With GGA-PBEsol, we obtain for Ag2CuAl (P4mm) a mean atomic volume of 15 Å3/atom.

Calculations on Cd6Te5Se (Cm) (+1.5% equibiaxial strain in (010)) with HSE yield a mean atomic volume of 35 Å3/atom.

Calculations on Ruddlesden-Popper Ba2SnO4 (under uniaxial strain of -0.5% in the [001] direction) with mBEEF yield a strain energy per atom of -0.177 meV/atom and a longitudinal stress in uniaxial tension (+) or compression (−) of -0.749 GPa.

With r²SCAN, we obtain for Na3SH (Pm-3m) a computed min. direct gap of 4.154 eV.

Calculations on ScTiZr6Cu4 (I4mm) (+2.4% (001) biaxial strain, out-of-plane dimension fixed) with DFT-LDA yield a density of states N(E) averaged over approximately EF ± 0.4 eV of 0.811 states/eV per atom.

With HSE, we obtain for Zn2Mg2SeTe3 (R3m) an a of 4.366 Å, a unit cell dimension c of 42.95 Å, a ρ_calc of 4.505 g/cm3, a mean nearest-neighbour distance of 2.632 Å, a minimum distance from Se to its nearest neighbors of 2.478 Å and a maximum first-shell bond length around selenium of 2.626 Å.

With r²SCAN+D3(BJ), we obtain for Rb2SrOsO6 (Fm-3m) a frequency of the lowest Γ-point optical mode (negative values denote imaginary frequencies) of 88.74 cm⁻¹, a ⟨ε∞⟩ of 3.936, a directionally averaged long-wavelength refractive index of 1.984 and an optical birefringence (extraordinary minus ordinary) of 0.000.

With r²SCAN, we obtain for β-Y2Si2O7 (C2/m) (+2% equibiaxial strain in (001)) a frequency of the lowest Γ-point optical mode (negative values denote imaginary frequencies) of 105.2 cm⁻¹, a ⟨ε∞⟩ of 3.062 and a directionally averaged long-wavelength refractive index of 1.750. As measured, unstrained Y2Si2O7 (phase not stated) has a refractive index of 1.738 (at 589 nm, middle principal value).

Calculations on TiSiO4 (I41/a) with r²SCAN+rVV10+SOC yield a mean atomic volume of 9 Å3/atom.

With r²SCAN, we obtain for PbGeTe4 (I422) a computed band gap Eg of 0.0 eV.

Calculations on GeSi6C (R3m) (at 5 GPa) with SevenNet-0 (machine-learned potential) (remark: without LO-TO splitting) yield a highest phonon wavenumber at q = 0 (without LO–TO splitting) of 651 cm⁻¹.

Calculations on ordered Mg0.25Zn0.75Se0.75Te0.25 (Amm2) (-3% equibiaxial strain in (001)) with GGA-PBEsol yield a mean atomic volume of 24 Å3/atom.

With DFT-LDA, we obtain for ordered Ga0.4Al0.6P0.6Sb0.4 (R3m) (remark: doubtful: it includes the strain energy of another functional's geometry) an E_form of -0.3 eV per atom.

With GGA-PBEsol, we obtain for RaTiO3 (Pm-3m) a frequency of the lowest Γ-point optical mode (negative values denote imaginary frequencies) of -266.7 cm⁻¹, a ⟨ε∞⟩ of 6.937, a directionally averaged long-wavelength refractive index of 2.634 and an optical birefringence (extraordinary minus ordinary) of 0.000.

Calculations on K2GaYO4 (P2/m) (fixed K2GaInO4 cell) with HISS+SOC yield a computed band gap Eg of 5.7 eV.

With r²SCAN, we obtain for Sc4Zr2Bi2ON (I4/mmm) a density of states N(E) averaged over approximately EF ± 0.2 eV of 0.710 states/eV per atom, a Hill shear modulus of 28.47 GPa, an E_Hill of 78.68 GPa, a second-order elastic constant C11 of 232.3 GPa, a second-order elastic constant C12 of 59.09 GPa and a second-order elastic constant C13 of 71.89 GPa.

With r²SCAN+rVV10, we obtain for B4P3N (Imm2) (+3% equibiaxial strain in (010)) an a of 6.273 Å, a lattice constant b of 7.389 Å, a unit cell dimension c of 5.392 Å, a ρ_calc of 1.996 g/cm3, a mean nearest-neighbour distance of 1.681 Å and a minimum distance from B to its nearest neighbors of 1.503 Å.

With HSE, we obtain for GaAlN2 (Pmc21) (-1% biaxial strain in the (001) plane) a computed min. direct gap of 4.508 eV, a strain energy per atom of 3.428 meV/atom and an average in-plane stress (tensile positive) of -4.914 GPa.

With MACE-MPA-0 (machine-learned potential), we obtain for Sc2InTe (R3m) a mean atomic volume of 25 Å3/atom.

Calculations on ordered PbCdS1.5Te0.5 (Cm) (under uniaxial strain of +0.8% in the [010] direction) with GGA-PBEsol yield a strain energy per atom of 0.272 meV/atom and a longitudinal stress in uniaxial tension (+) or compression (−) of 0.441 GPa.

Calculations on BaCu2InS4 (I-42m) with TPSS (remark: doubtful: it includes the strain energy of another functional's geometry) yield an E_form of -0.8 eV per atom.

Calculations on Cu2HgSiSeTe3 (Cm) (-3.6% uniaxial strain along [100], other dimensions held) with GGA-PBEsol yield a frequency of the lowest Γ-point optical mode (negative values denote imaginary frequencies) of 31.79 cm⁻¹.

With r²SCAN, we obtain for CaCu5-type SrPt5 a density of states N(E) averaged over approximately EF ± 0.2 eV of 0.569 states/eV per atom, a polarization-averaged intraband plasma energy of 4.883 eV, a c-axis Drude plasma frequency of 5.525 eV, a mean ρ0 × λ over crystal directions of 12.43 10⁻¹⁶ Ω m², a (ρλ)_ab of 15.13 10⁻¹⁶ Ω m² and a ρ × λ parallel to the c axis of 9.164 10⁻¹⁶ Ω m².

With GGA-PBEsol, we obtain for GdPt5Al2 (I4/mmm) a second-order elastic constant C13 of 158.2 GPa, a second-order elastic constant C33 of 259.2 GPa, a second-order elastic constant C44 of 87.87 GPa, a highest spin magnetic moment among all atomic sites of 6.961 Bohr magnetons, a Poisson's ratio (Hill) of 0.333 and a polycrystalline P-wave velocity of 4.293 km s⁻¹.

Calculations on MgZrSiO5 (Cc) with GGA-PBEsol yield a frequency of the lowest Γ-point optical mode (negative values denote imaginary frequencies) of 94.09 cm⁻¹, a ⟨ε∞⟩ of 3.546 and a directionally averaged long-wavelength refractive index of 1.883.

With optPBE-vdW, we obtain for CaNaSCl (R3m) a mean atomic volume of 25 Å3/atom.

With DFT-LDA, we obtain for Mg2ZnAs2 (P3m1) (-0.75% biaxial strain in the (0001) plane) a mean atomic volume of 19 Å3/atom.

With HSE, we obtain for RuSn2 (I4/mcm) (+1% equibiaxial strain in (110)) a mean atomic volume of 20 Å3/atom. Experiment gives unstrained RuSn2 (I4/mcm) a volume of 19.37 Å³/atom (diffraction).

With HSE, we obtain for Ti2Ru3Bi2 (R3m) (on the lattice of Ti2Ru3Sb2) a computed min. direct gap of 1.262 eV.

With GGA-PBEsol, we obtain for HfNbSi2C4 (P3m1) (-0.75% biaxial strain in the (0001) plane) a density of states N(E) averaged over approximately EF ± 0.2 eV of 0.384 states/eV per atom, a strain energy per atom of 1.562 meV/atom and an average in-plane stress (tensile positive) of -2.651 GPa.

Calculations on BeZn4Se5 (R3m) with r²SCAN+D3(BJ)-ATM yield a computed min. direct gap of 2.239 eV.

Calculations on LuGaSe2 (Pm) with HISS yield a computed band gap Eg of 0.8 eV.